Calculated properties

compound & space group & system & theory & result & measured \\
\hline
orthorhombic Nb$_3$Co$_4$Ge$_4$ & Immm, No. 71 & - & DFT-PBEsol & θ$_D$ from the mean sound velocity 460.5 K & - \\
luzonite Cu$_3$AsS$_4$ & - & at 6 GPa & PET-MAD-S 1.6 (machine-learned potential) & V/N 17 Å3/atom & Cu3AsS4 (Pmn21) at ambient pressure: volume = 18.27 Å³/atom (diffraction) \\
monoclinic Fe$_2$Cu$_4$SeS$_3$ & Cm, No. 8 & on the lattice of Fe2Pd4SeS3 & r2SCAN+rVV10 & density of states within about 0.2 eV of the Fermi energy 0.481 states/eV per atom & - \\
CaLa3Se4 & Cmmm & - & DFT-PBEsol & θ$_D$ from the mean sound velocity 271.8 K & - \\